formula & symmetry & method & result & lab value \\
\hline
CsAgO & I4/mmm & PBE & volume 28 Å³/atom & volume 26.96 Å³/atom (diffraction) \\
Nb(BF4)F4 & P-421m & r2SCAN & calculated band gap 5.0 eV & - \\
CuNbO3 & C2/m & HSE06 & volume 14 Å³/atom & volume 13.54 Å³/atom (diffraction) \\
Pt3Be4 & R-3 & the learned potential PET-MAD, at its own relaxed structure and not DFT's & volume in a learned potential, at its own relaxed structure 11.04 Å³ per atom; formation energy in a learned potential, at its own relaxed structures -0.662 eV per atom; energy above rivals in a learned potential, at its own relaxed structures 65 meV per atom & - \\
MgCo$_{4}$Sn & F$\bar{4}$3m & PBEsol & density 8.06 g/cm³; states at Fermi level 1.58 per eV per atom & - \\
Cs$_{2}$Li$_{3}$I$_{5}$ & Immm & r²SCAN+rVV10 & volume 39 Å³/atom & - \\
K$_{2}$PtBi & Amm2 & r2SCAN & formation energy -0.4 eV/atom & - \\
Li3TeS3Br & R3m & HSE06 & calculated band gap 3.1 eV & - \\
Na$_{2}$WO$_{4}$ & Fddd & HSE06 & calculated least direct gap 5.98 eV & - \\
Mn$_{2}$Pt$_{2}$Al & I4/mmm & r2SCAN & calculated band gap 0.0 eV & - \\
MnGa$_{4}$N$_{5}$ & I$\bar{4}$ & PBE & formation energy -0.3 eV/atom & - \\
BaCaAlNbO$_{6}$ & F$\bar{4}$3m & r2SCAN & calculated least direct gap 3.48 eV & - \\
MnCl$_{3}$ & R$\bar{3}$c & r²SCAN+rVV10 & net magnetic moment 1.0 μB/atom & - \\
K$_{2}$Zr(PO$_{4}$)$_{2}$ & P$\bar{3}$ & r2SCAN & volume 16 Å³/atom & - \\
LiBa$_{3}$ & Pm$\bar{3}$m & r2SCAN & volume 56 Å³/atom & - \\
MoPtAl$_{6}$ & Pmn2$_{1}$ & r2SCAN & volume 19 Å³/atom & - \\
CaBiSc3Te4 & P2/m & r2SCAN & volume 31 Å³/atom & - \\
Sc$_{3}$Ir$_{3}$Si$_{4}$ & Im$\bar{3}$m & PBE & formation energy -0.6 eV/atom & - \\
ThFeH3 & Cmcm & PBEsol & net magnetic moment 0.0 μB/atom & - \\
CmBO$_{3}$ & P2$_{1}$/m & r2SCAN & formation energy -3.2 eV/atom & - \\
CoAl & P2$_{1}$3 & a learned potential, on a structure that the potential relaxed and DFT didn't & volume by a learned potential, on a structure that it relaxed and DFT didn't 12.02 Å³ per atom; formation energy by a learned potential, on a structure that it relaxed and DFT didn't -0.415 eV per atom; energy above rivals by a learned potential, on a structure that it relaxed and DFT didn't 183 meV per atom & CoAl (Pm-3m): formation enthalpy -108 kJ/mol, or -0.561 eV per atom (give or take 0.03, by calorimetry, though another measurement gave -0.694 eV) \\
HfRhAs & Pnma & r2SCAN & bulk modulus 196 GPa & - \\
PbVO$_{3}$ & P4mm & r²SCAN+rVV10 & density 7.71 g/cm³; energy above competing phases 18 meV/atom; cohesive energy 5.49 eV/atom & - \\
TiRbF5 & I4/mmm & HSE06 & calculated least direct gap 6.14 eV & - \\